First-principles data

C2H5O3Re (P21/c), at 6 GPa by rVV10 → volume 8.6 Å^3/atom; vs experimental value: C2H5O3Re (P21/c) at ambient pressure: volume = 11.16 Å³/atom (150 K, diffraction)
SnTi2P (P63/mmc) by r2SCAN-L → volume 18.1 Å^3/atom